First-principles data

DFT (r2SCAN) gives tetragonal KBH4 a unit-cell parameter a of 4.676 Å and a cell length c of 6.555 Å. In the lab, it shows a = 4.684, c = 6.571 Å (low-temperature tetragonal, below 197 K).
r²SCAN0 gives SrMg3SiN4 in I41/a, No. 88 a unit-cell parameter a of 11.461 Å and a cell length c of 13.469 Å. In experiments on it, a = 11.495, c = 13.512 Å (293 K, diffraction).
optB88-vdW gives RhSn2 in I4/mcm a unit-cell parameter a of 6.494 Å and a cell length c of 5.784 Å. Experimentally, RhSn2 (I4/mcm) has a = 6.4, c = 5.64 Å (C16, above 500 C form).
DFT (PBE) predicts that Bi2I4O13 in P212121, No. 19 has a unit-cell parameter a of 5.926 Å and a lattice parameter b of 12.528 Å. Experiment gives it a = 5.683, b = 12.394, c = 16.849 Å (163 K, diffraction, on the paper's own axes).
revTPSS predicts that monoclinic ThC2 has a unit-cell parameter a of 6.722 Å, a lattice parameter b of 4.238 Å, a cell length c of 6.675 Å and a β angle of 103.84 °. When ThC2 (C2/c) is measured, a = 6.691, b = 4.231, c = 6.744 Å (monoclinic C2/c, powder, on the paper's own axes).
r²SCAN+D4 predicts that Al2W3O12 in Pbcn has a unit-cell parameter a of 12.521 Å, a lattice parameter b of 9.050 Å and a cell length c of 9.125 Å.
r²SCANh gives Heusler Ni2MnIn a unit-cell parameter a of 6.079 Å. When it is measured, a = 6.068 Å (L2_1).
vdW-DF-cx gives hcp Dy in P63/mmc, No. 194 a unit-cell parameter a of 3.543 Å and a cell length c of 5.529 Å. Measurements on Dy (P63/mmc) find a = 3.591, c = 5.65 Å (hcp (α), 297 K).
RPBE gives CsAg5Te3 (cesium silver telluride) in P42/mnm, No. 136 a unit-cell parameter a of 15.280 Å and a cell length c of 4.777 Å. As measured, it has a = 14.67, c = 4.6 Å.
HSEsol gives reedmergnerite (NaSi3BO8) a unit-cell parameter a of 6.790 Å, a lattice parameter b of 7.174 Å, a cell length c of 7.417 Å, an angle between the b and c axes of 115.19 °, a β angle of 100.70 ° and an angle between the a and b axes of 107.11 °. Experiment gives NaSi3BO8 (P-1) a = 7.839, b = 12.373, c = 6.807 Å (triclinic feldspar, B ordered in T1o, single crystal, 300 K, C-1 setting, single-crystal X-ray diffraction, on the paper's own axes).
r²SCAN+D4 predicts that wakefieldite-(Nd) (NdVO4) has a unit-cell parameter a of 7.342 Å and a cell length c of 6.429 Å. In experiments on it, a = 7.331, c = 6.436 Å (powder).
DFT-LDA predicts that Pd3Pb in Pm-3m has a unit-cell parameter a of 3.999 Å. Experiment gives it a = 4.031 Å (296 K, powder XRD).
DFT-LDA predicts that Sr2Nb2O7 (strontium niobium oxide) in Cmc21, No. 36 has a unit-cell parameter a of 3.925 Å, a lattice parameter b of 26.506 Å and a cell length c of 5.618 Å. Experiment gives it a = 3.933, b = 26.726, c = 5.683 Å (diffraction, on the paper's own axes).
PBE0 predicts that AlB2-type MgB2 has a unit-cell parameter a of 3.074 Å and a cell length c of 3.490 Å. In experiments on it, a = 3.085, c = 3.521 Å (polycrystal, 298 K, sintered 660 C 48 h, XRD Rietveld refinement).
optB88-vdW gives HgIn2S4 thiospinel a unit-cell parameter a of 11.032 Å. In the lab, HgIn2S4 (Fd-3m) shows a = 10.83 Å (spinel).
revPBE predicts that pyrite-type OsS2 in Pa-3, No. 205 has a unit-cell parameter a of 5.682 Å. In experiments on it, a = 5.61 Å (pyrite).